Computed values

Q: What does r2SCAN-L give for Cu4NiZr (#216) (remark: doubtful: it includes the strain energy of another functional's geometry)?
A: The heat of formation is -0.15 eV/atom.

Q: What does SCAN+rVV10 give for ordered SnS0.25Se0.75 (#47)?
A: The computed bandgap energy is 0.00 eV.
Experiment gives SnS0.25Se0.75 (alloy, Pnma) a band gap of 0.99 eV (77 K).